Computed values

Calculations on Ge4SSe2Te (Pm) (+1% biaxial strain in the (001) plane) with GW (G0W0@PBE) yield a theoretical energy band gap of 1.0 eV.

With DFT-PBE, we obtain for GeSiO4 (I-4m2) (on the lattice of SnSiO4) a theoretical energy band gap of 1.8 eV.

Calculations on CaCuO2 (P4/mmm) with DFT-PBE yield an electronic DOS in a window of about ±0.2 eV centered on the Fermi energy of 0.175 states/eV per atom and a mean Fermi velocity ⟨v_F⟩ of 6.705 10⁵ m/s.

Calculations on MoNb₂Ti₂N₅ (Cm, #8) with PET-OMAD-S (machine-learned potential) yield a lowest Γ-point phonon frequency excluding acoustic modes (imaginary reported as negative) of 90.69 cm⁻¹.

Calculations on ZnK₄P₂ (R3̄m, #166) (on the lattice of K4CdP2) with DFT-PBEsol yield a theoretical smallest valence-to-conduction band gap at the same k-point of 0.909 eV.

Calculations on ZnPbS₂ (P6̄m2, #187) (at 0.5 GPa) with PBE0@PBE yield a theoretical smallest valence-to-conduction band gap at the same k-point of 2.448 eV.

Calculations on AlIn₂Cu₃O₆ (C2/m, #12) with DFT-PBE yield an a-axis lattice constant of 15.04 Å, a b-axis length of 3.178 Å, a lattice parameter c of 6.815 Å, a mass density of 5.844 g/cm^3, a ⟨d_NN⟩ of 1.922 Å and a lattice parameter β (conventional cell) of 108.6 degrees.

Calculations on perovskite-type rubidium niobate (Amm2, #38) (-2.4% uniaxial strain along [001]) with DFT-PBEsol yield a volume of 13 A^3/atom. Experiment gives unstrained RbNbO3 (Amm2) a volume of 13.63 Å³/atom (300 K, diffraction).

With PW91, we obtain for TaCu₃As₂I₂ (Cmm2, #35) (+1.5% biaxial strain in the (010) plane) a hole eff. mass (directional harmonic avg.) of 0.507 m0, a strain energy E_s of 2.253 meV per atom and an average in-plane stress (σ_xx + σ_yy)/2 (tensile > 0) of 0.907 GPa.

Calculations on Sn₂Si₃CGe₄ (R3m, #160) with LAK yield an electronic DOS in a window of about ±0.2 eV centered on the Fermi energy of 0.059 states/eV per atom.

Calculations on Au₂Li (P6/mmm, #191) with DFT-PBE yield a volume of 18 A^3/atom.

Calculations on Al₃NO₃ (R3̄m, #166) (-1% uniaxial strain along [0001]) with DFT-PBEsol yield a static dielectric constant of 10.

With PET-MAD-S 1.6 (machine-learned potential), we obtain for a sheet of As2S3 (+1% uniaxial strain in its plane, at right angles to a shortest lattice vector) (remark: doubtful: it relaxed to a cell whose proportions differ from the given one's by over 8%) a lowest Γ-point phonon frequency excluding acoustic modes (imaginary reported as negative) of 33.46 cm⁻¹.

With DFT-PBE, we obtain for PdCs₂I₂F₄ (C2/m, #12) (+0.5% uniaxial strain along [010]) (remark: doubtful) a conduction-band effective mass of 0.20 m0.

With DFT-PBEsol, we obtain for GeYInSe₄ (I4̄m2, #119) a volume of 25 A^3/atom.

Calculations on ReWMo2O12 (I4mm) (+2.4% uniaxial strain along [001]) with MACE-MPA-0 (machine-learned potential) yield a volume of 15 A^3/atom.

With PET-OMat-S (machine-learned potential), we obtain for NiRuTi₂Si₂ (R3̄m, #166) a bulk elastic modulus of 143 GPa.

Calculations on GaFe₃O₆ (R3, #146) (-1% biaxial strain in the (0001) plane) with DFT-PBEsol yield a largest on-site spin moment of 3.962 μB.

With DFT-PBE, we obtain for Au₄V (I4/m, #87) (-2.4% biaxial strain in the (110) plane) a volume of 17 A^3/atom.

Calculations on NaSi₂N₃ (Cmc2₁, #36) (+3.38% shear strain between [100] and [001]) with PBE+D3(BJ) yield a strain energy E_s of 3.357 meV per atom and a shearing stress (τ) of 3.002 GPa.

Calculations on Zn₂NCl (P3m1, #156) (+2% biaxial strain in the (0001) plane, other dimensions held) with PBEsol0 yield a theoretical smallest valence-to-conduction band gap at the same k-point of 1.652 eV. In experiments on unstrained Zn2NCl (Pna21), the band gap is 3.21 eV.

With optB88-vdW, we obtain for pseudobrookite magnesium dititanate (+1% biaxial strain in the (100) plane) (remark: doubtful) a conduction-band effective mass of 1.82 m0.

Calculations on ZnSnO₂ (P4mm, #99) with HSE06+D3(BJ)-ATM yield a theoretical energy band gap of 2.3 eV.

Calculations on NiPtGeSi (Pmn2₁, #31) (+3% uniaxial strain along [010], other dimensions held) with DFT (LDA) yield a ⟨d_NN⟩ of 2.399 Å, a shortest Si nearest-neighbour distance of 2.359 Å and a maximum distance from Si to its first-shell neighbors of 2.484 Å.

With revTPSS, we obtain for MoSeTe (P6̄m2, #187) a theoretical energy band gap of 0.5 eV.

With DFT-r2SCAN, we obtain for TaWCN (Pm, #6) (+4.5% biaxial strain in the (001) plane) an electronic DOS in a window of about ±0.4 eV centered on the Fermi energy of 0.342 states/eV per atom, a strain energy E_s of 91.51 meV per atom and an average in-plane stress (σ_xx + σ_yy)/2 (tensile > 0) of 27.54 GPa.

With DFT-PBEsol, we obtain for PbGe (R3m, #160) a theoretical energy band gap of 0.0 eV.

Calculations on CdI2-type platinum(IV) selenide (-3% biaxial strain in the (0001) plane) with PBE+D3(BJ) yield a volume of 20 A^3/atom. Measurements on unstrained PtSe2 (P-3m1) find a volume of 20.18 Å³/atom (diffraction).

With DFT-r2SCAN, we obtain for Al₂LuLaO₆ (P4/mmm, #123) a volume of 10 A^3/atom.

With PET-MAD-S 1.6 (machine-learned potential), we obtain for GaAuPAs (Pm, #6) a bulk elastic modulus of 74 GPa.

With PBE+D3(BJ), we obtain for ordered MoSe₀.₇₅Te₁.₂₅ (Pm, #6) (-2% biaxial strain in the (001) plane) a volume of 22 A^3/atom.

Calculations on Al₁₂AgNiRh₂ (I4/mmm, #139) (at 6 GPa) with DFT-PBEsol yield a volume of 14 A^3/atom.